With DFT-HSE06, we obtain for the (11-20) surface of BaPtAl<sub>2</sub> (space group R3m) (4.4 Å slab) a mean density of states in a window of roughly ±0.2 eV centred on E<sub>F</sub> of 0.754 states/eV per atom. Calculations on a substitutional Bi impurity at the vanadium site (Bi<sub>V</sub>) in palmierite-type Sr<sub>3</sub>V<sub>2</sub>O<sub>8</sub> (1 out of 4) with DFT-r2SCAN yield a length of lattice vector a of 5.745 Å, a c of 20.17 Å, a mean distance between the dopant and its 4 nearest neighbours of 1.960 Å and an atomic volume change ΔΩ/Ω<sub>0</sub> of 5.179 %. Calculations on the (110) surface of NbW2Mo (space group Fm-3m) (9.0 Å film) with DFT-r2SCAN (remark: doubtful) yield a mean density of states in a window of roughly ±0.2 eV centred on E<sub>F</sub> of 0.654 states/eV per atom. With DFT-HSE06, we obtain for neutral antisite Sn on the Ra sublattice (Sn<sub>Ra</sub>) in Ra<sub>2</sub>Sn (space group Fm-3m) (cell size N<sub>atoms</sub> = 24) (remark: doubtful) a theoretical largest E<sub>g</sub> near the Fermi energy of 0.332 eV and a theoretical gap between the highest occupied and lowest unoccupied levels of 0.332 eV. With vdW-DF2, we obtain for a neutral Se vacancy (V<sub>Se</sub>) (site 2 of 2) in ordered Mg<sub>0.5</sub>Cd<sub>0.5</sub>Se (space group Pmc2<sub>1</sub>) (cell size N<sub>atoms</sub> = 32) a theoretical largest E<sub>g</sub> near the Fermi energy of 1.830 eV and a theoretical gap between the highest occupied and lowest unoccupied levels of 1.830 eV. With DFT (LDA), we obtain for a (100) slab of LaIr<sub>2</sub>Al<sub>2</sub> (around 8 Å in thickness, indices relative to the ordered structure's axes, outermost Al exchanged for Ga) a work function Φ of 4.23 eV. Calculations on neutral antisite Mg on the Si sublattice (Mg<sub>Si</sub>) in Mg<sub>2</sub>Si (space group Fm-3m) (48-site supercell, μ_Si at the Si-rich limit) with WC (remark: doubtful: it includes the strain energy of another functional's geometry) yield a formation energy of 3.25 eV. With DFT-PBEsol, we obtain for Hf<sub>2</sub>Zr<sub>3</sub>N<sub>4</sub> (space group P-3m1) a frequency of the lowest Γ-point optical mode (negative values denote imaginary frequencies) of 44.88 cm^-1. Calculations on SrPdP (space group I4<sub>1</sub>md) with PET-OMAD-S (machine-learned potential) yield a Hill-averaged shear modulus G<sub>H</sub> of 38.04 GPa, a modulus of elasticity (Hill average) of 98.86 GPa, an elastic constant C<sub>11</sub> of 125.6 GPa, an elastic constant C<sub>12</sub> of 45.64 GPa, an elastic constant C<sub>13</sub> of 61.47 GPa and an elastic constant C<sub>33</sub> of 161.7 GPa. Calculations on a neutral S vacancy (V<sub>S</sub>) (site 1 of 4) in MgZn<sub>7</sub>S<sub>4</sub>Se<sub>4</sub> (space group P3m1) (vs. pure elements, 48 atoms/cell) with DFT-HSE06 (remark: doubtful: it includes the strain energy of another functional's geometry) yield a formation energy of 3.99 eV. Calculations on a substitutional Te impurity at the As site (Te<sub>As</sub>) in InAsS (space group P2<sub>1</sub>/m) (1 out of 8) with DFT (LDA) (remark: doubtful: it includes the strain energy of another functional's geometry) yield a substitution energy of 0.12 eV. Calculations on the (010) surface of Ti<sub>2</sub>N<sub>2</sub>S (space group Cmc2<sub>1</sub>) (8.9 Å slab) with optB88-vdW (remark: doubtful: it includes the strain energy of another functional's geometry) yield a specific surface energy of 1.37 J m-2. Calculations on a neutral B vacancy (V<sub>B</sub>) (4-fold site) in CeNiB<sub>4</sub> (space group I4/mmm) (cell size N<sub>atoms</sub> = 24) with DFT-HSE06 yield a mean density of states in a window of roughly ±0.4 eV centred on E<sub>F</sub> of 0.442 states/eV per atom. Calculations on a neutral O vacancy (V<sub>O</sub>) in portlandite CaH<sub>2</sub>O<sub>2</sub> (cell size N<sub>atoms</sub> = 45) with DD-RSH-CAM yield a theoretical largest E<sub>g</sub> near the Fermi energy of 7.782 eV and a theoretical gap between the highest occupied and lowest unoccupied levels of 7.782 eV. Calculations on Zr4Ti2Ni9 (space group Cm) with DFT-r2SCAN yield a volume per atom of 14.1 Å³/atom. With DFT-HSE06, we obtain for a substitutional Al impurity at the Si site (Al<sub>Si</sub>) (site 1 of 4) in Ge<sub>5</sub>Si<sub>4</sub>C (space group Imm2) (1 out of 20) (remark: doubtful: it includes the strain energy of another functional's geometry) a substitution energy of -0.19 eV. With DFT-HSE06, we obtain for the (001) surface of wolframite-type NiMoO<sub>4</sub> (9.7 Å slab) (remark: not the ground state) a highest spin moment of any atom of 1.703 Bohr magnetons. Calculations on neutral Au in an interstitial position (Au<sub>i</sub>) in trigonal BaSi<sub>2</sub> (space group P-3m1) (cell size N<sub>atoms</sub> = 27) with AM05 yield a mean density of states in a window of roughly ±0.4 eV centred on E<sub>F</sub> of 0.308 states/eV per atom. With DFT-r2SCAN, we obtain for a neutral Co vacancy (next to 4 Fe, 5 Ni and 3 Pt) in Fe3Co2Pt3Ni4 (space group Pm) (24-atom cell) a mean density of states in a window of roughly ±0.4 eV centred on E<sub>F</sub> of 0.599 states/eV per atom, a spin polarization near the Fermi level of -44.90 %, a total magnetic moment per cell of 32.03 Bohr magnetons and a highest spin moment of any atom of 3.214 Bohr magnetons. Calculations on a substitutional Ge impurity at the C site (Ge<sub>C</sub>) (site 1 of 2) in Si<sub>6</sub>C (space group R3m) (1 out of 8) with r²SCAN+SOC yield a mean density of states in a window of roughly ±0.4 eV centred on E<sub>F</sub> of 0.063 states/eV per atom. With r²SCAN+SOC, we obtain for a substitutional In impurity at the Si site (In<sub>Si</sub>) (site 2 of 5) in SnSi<sub>5</sub> (space group Cmc2<sub>1</sub>) (1 out of 30) a mean density of states in a window of roughly ±0.4 eV centred on E<sub>F</sub> of 0.092 states/eV per atom. With SevenNet-0 (machine-learned potential), we obtain for a neutral In vacancy (V<sub>In</sub>) (site 1 of 2) in CdIn<sub>2</sub>S<sub>2</sub>Se<sub>2</sub> (space group C2) (vs. pure elements, 35 atoms/cell) a formation energy of 3.86 eV. Calculations on the (110) surface of CrAl (space group P4/nmm) (12.6 Å film) with HSEsol yield a mean density of states in a window of roughly ±0.2 eV centred on E<sub>F</sub> of 0.382 states/eV per atom. Calculations on a substitutional Mg impurity at the Zn site (Mg<sub>Zn</sub>) (site 1 of 2) in SrZn<sub>3</sub> (space group Pmmn) (x_Mg = 8.33%) with DFT-HSE06 yield a mean density of states in a window of roughly ±0.4 eV centred on E<sub>F</sub> of 0.424 states/eV per atom. With HISS+SOC, we obtain for the (100) surface of CdHg<sub>2</sub>ZnS<sub>4</sub> (space group I-42m) (8.6 Å slab) a theoretical smallest valence-to-conduction band gap at the same k-point of 2.404 eV. With HISS, we obtain for TiS3 (space group Cmcm) a theoretical E<sub>g</sub> of 1.36 eV. As measured, TiS3 (P21/m) has an optical gap of 1.07 eV (at an unstated temperature, from the photocurrent's spectrum, on interconnected ribbons). With DFT-r2SCAN, we obtain for a neutral Mo vacancy in MoPt3Ni3 (space group P63/m) (28-atom cell) a mean density of states in a window of roughly ±0.4 eV centred on E<sub>F</sub> of 1.231 states/eV per atom. With TASK, we obtain for a neutral Lu vacancy (V<sub>Lu</sub>) in RbLuO<sub>2</sub> (space group P6<sub>3</sub>/mmc) (cell size N<sub>atoms</sub> = 32) a total magnetic moment per cell of 2.992 Bohr magnetons and a highest spin moment of any atom of 0.424 Bohr magnetons. Calculations on the (11-20) surface of Ca<sub>2</sub>AuO<sub>2</sub>Br (space group R-3m) (5.7 Å slab) with DFT-PBEsol yield an ionization energy of 4.09 eV. With DFT (LDA), we obtain for a neutral Ti vacancy (V<sub>Ti</sub>) (site 4 of 4) in Ti<sub>4</sub>GeSb<sub>7</sub> (space group Pm) (vs. pure elements, 24 atoms/cell) (remark: doubtful: it includes the strain energy of another functional's geometry) a formation energy of 2.43 eV. Calculations on a substitutional Sb impurity at the Se site (Sb<sub>Se</sub>) in a sheet of ordered GaSe<sub>0.5</sub>S<sub>0.5</sub> (1 out of 8) with DFT-HSE06 yield a length of lattice vector a of 3.728 Å, a lattice parameter b of 6.449 Å, a geometric thickness (center to center of the outermost atoms) of 4.868 Å, a mean distance between the dopant and its 3 nearest neighbours of 2.579 Å and a ΔA<sub>atom</sub>/A<sub>atom</sub> of 2.216 %. With DFT-PBEsol, we obtain for the (001) surface of beta-SbO2 (space group C2/c) (3.9 Å film) a specific surface energy of 0.97 J m-2.